Simulation summary

Task: estimate the DFT-PBE result for a (100) slab of SnTiSr2O6 (I4/m) (11.3 Å thick).
Answer: mean nearest-neighbour (NN) spacing 2.058 Å, slab thickness d between the centres of the outermost atoms 10.76 Å and shortest nearest-neighbor distance 1.760 Å

As measured, ZnS (phase not stated) has an electron affinity of 3.8 eV.
Q: What does DFT (LDA) give for a (11-20) slab of 4H-zinc monosulfide (9.5 Å thick)?
A: The electron affinity (EA) is 3.69 eV.

Q: What does DFT-PBE give for the (0001) surface of ilmenite-type MgSnO3 (R-3) (9.5 Å film)?
A: The mean nearest-neighbour (NN) spacing is 2.010 Å, the slab thickness d between the centres of the outermost atoms is 7.650 Å and the shortest nearest-neighbor distance is 1.914 Å.

Q: What does r²SCAN+rVV10 give for the (100) surface of LiFeAs (P4/nmm) (9.3 Å film) (remark: doubtful)?
A: The workfunction is 4.19 eV.

Task: estimate the PBE+D3(BJ) result for HfSeTe (P3m1).
Answer: ΔHf -1.07 eV per atom

Task: estimate the WC result for a (010) slab of orthorhombic indium(II) sulfide (10.7 Å thick) (remark: doubtful: it includes the strain energy of another functional's geometry).
Answer: specific surface energy 0.77 J/m²

Q: What does r²SCAN+rVV10 give for the V_{Sb}^× defect in aluminium antimonide (I-4m2) (biaxially strained by +1.6% in the (001) plane, cell of 54 atoms) (remark: doubtful: the moment doesn't fit the electron count, so bands are partly filled on this k-mesh)?
A: The net magnetic moment of the simulation cell (spin only) is 0.750 μB and the maximum site-projected spin moment is 0.057 μB.

Q: What does DFT-PBEsol give for the Ge_{Ga} defect (next to 4 As) in GaInPAs (P3m1) (substituted fraction x = 1/9)?
A: The a-axis length is 4.081 Å, the unit-cell parameter c is 20.14 Å, the doped-site bond distance d_avg, averaged over the 4 nearest neighbours is 2.519 Å and the relative change in mean atomic volume is 0.788 %.

Q: What does SevenNet-l3i5 (machine-learned potential) give for WHfN2 (P-6m2) (remark: doubtful: it relaxed to a cell whose proportions differ from the given one's by over 8%; without LO-TO splitting)?
A: The highest phonon wavenumber at q = 0 (without LO–TO splitting) is 876 cm-1.

Task: estimate the HSE06@PBE result for a (0001) slab of yttrium sesquioxide (R-3c) (10.1 Å thick).
Answer: ionization potential (IP) 4.78 eV

When GaN (P63mc) is measured, the volume is 11.52 Å³/atom (diffraction).
Task: estimate the PBEsol+D3 result for zinc-blende gallium mononitride (F-43m).
Answer: volume 11.4 Å³/atom

Task: estimate the DFT-PBEsol result for In3NAs2 (Imm2).
Answer: a-axis length 4.025 Å, cell length b 12.23 Å, unit-cell parameter c 5.656 Å, theoretical density 6.063 g/cm^3, mean nearest-neighbour (NN) spacing 2.329 Å and shortest nearest-neighbor distance 2.165 Å

Task: estimate the Stillinger-Weber (force field) result for Hg4ZnS5 (R3m).
Answer: polycrystalline shear modulus in the Voigt-Reuss-Hill approximation 26.19 GPa, polycrystalline Young's modulus (Hill) 70.54 GPa, elastic tensor component C11 115.3 GPa, elastic tensor component C12 58.33 GPa, elastic tensor component C13 55.82 GPa and elastic tensor component C33 119.7 GPa

Q: What does DFT-r2SCAN give for V substituting for Sn in SrSnO3 (R-3) (1 in 6)?
A: The net magnetic moment of the simulation cell (spin only) is 1 μB and the maximum site-projected spin moment is 0.987 μB.

Task: estimate the DFT-PBEsol result for the Ge_{P} defect (site 1 of 2) in FeCaP2O7 (P-1) (substituted fraction x = 1/8).
Answer: theoretical widest band gap in the vicinity of the Fermi level 0.583 eV and theoretical E_LUMO − E_HOMO 0.000 eV

Q: What does DFT-PBE give for a (110) slab of B2 CdSc (12.3 Å thick)?
A: The electronic density of states near the Fermi level (within about 0.2 eV) is 1.224 states/eV per atom.